Calculated properties

SCAN run on B4N3As [Pmm2] finished: mean density of states in a window of roughly ±0.2 eV centred on EF = 0.014 states/eV per atom
r²SCAN run on Fe3Pt2Ni3 [Pmmm] finished: magnetic moment = 1.5 Bohr magnetons per atom
PBE run on sinoite (disilicon dinitride oxide) finished: length of lattice vector a = 8.966 Å, b lattice parameter = 5.548 Å, c-axis lattice parameter = 4.896 Å, density ρ = 2.733 g/cm^3, mean NN distance = 1.677 Å; vs measured: a = 8.843, b = 5.473, c = 4.835 Å (on the paper's own axes), density 2.84 g/cm³ (sinoite, calculated density)
WC run on Ba3Ti2SnO9 [Cmmm] finished: V/N = 13 Å³ per atom